rhombohedral indium sulfide (R3m) | r2SCAN+rVV10 | mean atomic volume: 24 A^3/atom [experiment: In2S3 (R-3c): volume 21.83 Å³/atom (diffraction)]
Ca2C (Fm-3m) | r2SCAN | mean atomic volume: 20 A^3/atom
cubic RaRuO3 (Pm-3m) | r2SCAN | mean atomic volume: 14 A^3/atom
monoclinic V5Pd4Au6 (C2/m) | r2SCAN | mean atomic volume: 16 A^3/atom
tetragonal LuScCr4Si4 (P4/mmm) | r2SCAN | mean atomic volume: 16 A^3/atom
tetragonal DyZr3N2 (I4/mmm) | r2SCAN | mean atomic volume: 17 A^3/atom
monoclinic Rb2Cr2Te2S (P2/m) | r2SCAN+rVV10 | mean atomic volume: 29 A^3/atom
monoclinic Sn2GeO4 (Pc) | r2SCAN+rVV10 | mean atomic volume: 16 A^3/atom
orthorhombic Ge2TeS6 (Cmmm) | r2SCAN+rVV10 | mean atomic volume: 25 A^3/atom
alpha-niobium oxyphosphate | r2SCAN | mean atomic volume: 12 A^3/atom [experiment: volume 11.97 Å³/atom (298 K, diffraction)]
orthorhombic V3PdAu2 (Pmmn) | r2SCAN | mean atomic volume: 15 A^3/atom
trigonal GdAlO2 (P-3) | r2SCAN | mean atomic volume: 12 A^3/atom
monoclinic SrNbWO6 (P21/c) | r2SCAN | mean atomic volume: 13 A^3/atom
orthorhombic PdGa2S4 (Pnnm), without spin polarization | r2SCAN+rVV10 | mean atomic volume: 21 A^3/atom
orthorhombic ScTiSbO6 (Pnc2) | r2SCAN+rVV10 | mean atomic volume: 11 A^3/atom
ScPt4Al (Pmn21) | r2SCAN | mean atomic volume: 16 A^3/atom